DFT results

| compound | space group | case | method | remark | result | lab value |
|---|---|---|---|---|---|---|
| TiNbAs | P4/nmm | - | DFT (PBEsol) | - | density of states within about 0.2 eV of the Fermi energy 0.704 states/eV per atom; Hill-averaged shear modulus GH 78.63 GPa; modulus of elasticity (Hill average) 203.2 GPa; C11 263.4 GPa; C12 90.69 GPa; C13 118.8 GPa | - |
| Au5CoNi2 | I4/mmm | - | SOGGA | - | E_form 0.2 eV atom⁻¹ | - |
| Ga₃B₄N₄P₃ | R3m | - | MS-B86bl | - | density of states within about 0.4 eV of the Fermi energy 0.095 states/eV per atom | - |
| CI₂Se₄ | Pna2₁ | - | r2SCAN+D3(BJ) | doubtful: it relaxed to a cell whose proportions differ from the given one's by over 8% | E_form 0.1 eV atom⁻¹ | - |
| ScSn₂TaO₆ | Fm3̄m | - | DFT-LDA | - | E_form -2.6 eV atom⁻¹ | - |
| ScInB₂N₄ | P4/mmm | - | PET-MAD-S 1.6 (machine-learned potential) | without LO-TO splitting | maximum zone-center phonon frequency (no LO-TO splitting) 742 cm-1 | - |
| NiCo₆Ag | P4/mmm | at 3 GPa | HSE06 hybrid DFT | doubtful: the cell isn't fully relaxed | V/N 12 Å³/atom | - |
| Hf₄BP₃ | Pm3̄m | - | AM05 | - | density of states within about 0.2 eV of the Fermi energy 0.331 states/eV per atom; Hill-averaged shear modulus GH 97.84 GPa; modulus of elasticity (Hill average) 245.7 GPa; C11 416.2 GPa; C12 43.44 GPa; C44 61.63 GPa | - |
| Zr₂Au₄Ag₃ | C2/m | - | DFT (PBEsol) | - | V/N 18 Å³/atom | - |
| V₂Ir₃Zn | P4/mmm | at 1.5 GPa | DFT (PBEsol) | - | V/N 13 Å³/atom | - |
| CrMnPd₆ | P4/mmm | - | PET-OMat-S (machine-learned potential) | - | bulk modulus B0 128 GPa | - |
| Ba₂FePbN₆ | P4/mmm | - | DFT (PBEsol) | - | V/N 15 Å³/atom | - |
| β-acetonitrile (C₂H₃N) | - | +4.5% uniaxial strain along [010] | HSE06+D3 | - | a 5.927 Å; b-axis lattice constant 5.432 Å; calculated density 1.105 g/cm^3; average distance from each atom to its closest neighbor 1.112 Å; min. C–1NN distance 1.091 Å; longest C–neighbour distance in the first coordination sphere 1.155 Å | C2H3N (Cmc21): a = 6.187, b = 5.282, c = 7.887 Å (206 K, diffraction, on the paper's own axes) |
| Ag7Pb | Fm-3m | - | DFT (PBEsol) | doubtful: the k-mesh, or the interpolation on it, may be too coarse | density of states within about 0.2 eV of the Fermi energy 0.281 states/eV per atom | - |
| Y₂SeO₅ | Aem2 | - | MACE-MPA-0+D3(BJ) (machine-learned potential) | - | E_form -2.8 eV atom⁻¹ | - |
| VCoGe | I4mm | - | DFT-LDA | - | E_form -0.2 eV atom⁻¹ | - |